Computed values

Sr4BiSbBr2 [P21/m]; DFT-HSE06; computed band gap 1.34 eV
Sc2Sn3N4 [P-3m1]; DFT-PBEsol; reflectance at 589 nm 29.37 %; refractive index at 589 nm 3.035; extinction coefficient at 589 nm 0.952; refractive index at 193 nm 1.661; extinction coefficient at 193 nm 2.192
V2MoGe6 [C222]; PET-OMAD-S (machine-learned potential) (remark: without LO-TO splitting); top optical phonon 282 cm⁻¹
Ba3Ge2Si2 [Immm], +1.5% biaxial strain in the (001) plane; PET-OMAD-S (machine-learned potential); volume 29.0 Å³ per atom
Cu3Au-type Pt3Sn, +1% uniaxial strain along [111]; r2SCAN-L; density of states within about 0.2 eV of the Fermi level 0.303 states/eV per atom; mean Fermi velocity 2.916 10⁵ m/s; energy relative to the unstrained cell 0.886 meV/atom; uniaxial stress, positive in tension 1.774 GPa
tetradymite-type Sb2SeTe2, -2% biaxial strain in the (11-20) plane; vdW-DF-cx; energy relative to the unstrained cell 6.421 meV/atom; mean in-plane stress, positive in tension -1.802 GPa
In2B3N5 [I-4m2], at 2 GPa; DFT-PBEsol (remark: doubtful); hole mass (harmonic mean over directions) 0.412 m_e
In2Se [C2/m]; DFT-PBEsol; shortest distance from Se to its first shell of neighbours 2.774 Å; longest distance from Se to its first shell of neighbours 2.901 Å
MnAl6Pb2 [P-62m]; DFT-HSE06 (remark: doubtful; without LO-TO splitting); top optical phonon 314 cm⁻¹
Ag3Cd2SbO6 [C2/m]; DFT-PBEsol; volume 14.9 Å³ per atom
Sc3Cu2Zn [P4/mmm]; DFT (LDA); volume 16.4 Å³ per atom
lithium iodide [P63/mmc]; HSE06+D3(BJ); bulk modulus 27 GPa [measured: LiI (rock salt, Fm-3m): bulk modulus 19.16 GPa (single crystal, 295 K, adiabatic, ultrasonic pulse)]
Zr7Mo [I4/mmm]; PET-OMat-S (machine-learned potential); lowest optical phonon at the zone centre (negative if imaginary) 10.43 cm⁻¹
LaGdNi4Ga2 [P-6m2]; TM; computed band gap 0.00 eV
Co2Cu5Al [R-3m]; MACE-MPA-0 (machine-learned potential); elastic constant C44 52.26 GPa; Poisson's ratio (Hill average) 0.317; longitudinal speed of sound in a polycrystal 5.244 km/s; transverse speed of sound in a polycrystal 2.712 km/s; elastic Debye temperature 393.6 K
B19 WIr; optB88-vdW; volume 15.2 Å³ per atom [measured: volume 14.78 Å³/atom (diffraction)]
Ni5Cu7 [P3m1], at 1.5 GPa; EAM (force field); volume 11.4 Å³ per atom
W6CoPtNi4 [Amm2]; PET-OMat-S (machine-learned potential); bulk modulus 253 GPa
ordered Sr0.5Ca1.5Si0.5Ge0.5 [P1]; MACE-MPA-0+D3(BJ) (machine-learned potential); energy of formation -0.59 eV per atom
trirutile Ta2VO6, +1% biaxial strain in the (100) plane; DFT-r2SCAN (remark: not the ground state); lattice constant c 9.217 Å; density 8.048 g/cm³; mean distance to the nearest neighbour 2.004 Å; shortest distance from O to its first shell of neighbours 1.985 Å; longest distance from O to its first shell of neighbours 2.123 Å; strain normal to the (100) plane -1.244 % [measured: unstrained Ta2VO6 (trirutile, P42/mnm): a = 4.758, c = 9.159 Å]
KCd2F5 [Immm]; DFT-r2SCAN (remark: doubtful); hole mass (harmonic mean over directions) 6.881 m_e
Ga6AlN2As5 [Cm], -1.2% uniaxial strain along [010]; DFT-HSE06; lattice constant a 12.43 Å; lattice constant b 3.753 Å; lattice constant c 11.31 Å; density 5.359 g/cm³; mean distance to the nearest neighbour 2.217 Å; shortest distance from Ga to its first shell of neighbours 2.009 Å
ordered PdGe0.5Si0.5 [Pmc21]; MACE-MPA-0 (machine-learned potential); shear modulus (Hill average) 49.78 GPa; Young's modulus (Hill average) 131.7 GPa; Poisson's ratio (Hill average) 0.322; longitudinal speed of sound in a polycrystal 4.758 km/s; transverse speed of sound in a polycrystal 2.437 km/s; elastic Debye temperature 325.7 K
molybdenum trioxide [P6/mmm]; WC; density of states within about 0.2 eV of the Fermi level 0.166 states/eV per atom; mean Fermi velocity 6.314 10⁵ m/s
TiP2O6F2 [P-3]; r2SCAN+D3(BJ); lattice constant a 5.082 Å; lattice constant c 6.251 Å; density 2.895 g/cm³; mean distance to the nearest neighbour 1.553 Å
Ta4PdCu [P4/mmm]; DFT-HSE06 (remark: doubtful); density of states within about 0.2 eV of the Fermi level 0.695 states/eV per atom
MgMnSe2 [P-4m2], at 6 GPa; DFT-PBEsol; largest spin moment on one atom 4.210 μB; magnetocrystalline anisotropy (positive for an easy axis) 0.037 meV/atom; magnetocrystalline anisotropy per volume (positive for an easy axis) 0.261 MJ/m³; orbital moment of the most magnetic element 0.013 μB
2H-NbS2 [P63/mmc], +0.75% biaxial strain in the (0001) plane; r2SCAN+D3(BJ); lattice constant a 3.356 Å; lattice constant c 11.89 Å; density 4.497 g/cm³; mean distance to the nearest neighbour 2.476 Å; shortest distance from S to its first shell of neighbours 2.476 Å; longest distance from S to its first shell of neighbours 2.476 Å [measured: unstrained NbS2 (hexagonal, P63/mmc): density 4.41 g/cm³; unstrained NbS2 (hexagonal, two-layer, P63/mmc): a = 3.31, c = 11.89 Å]
Ga4BP5 [R3m], at 9 GPa; PET-OMat-S (machine-learned potential); volume 17.4 Å³ per atom
YSc2Al2N5 [C2/m], -0.5% biaxial strain in the (001) plane; DFT-HSE06; computed smallest direct gap 2.274 eV
CaLa2CoO6 [R-3]; DFT-PBEsol; net moment 0.10 μB per atom
Au2HgGeS4 [I-42m]; PET-OMAD-S+D3(BJ) (machine-learned potential); volume 21.6 Å³ per atom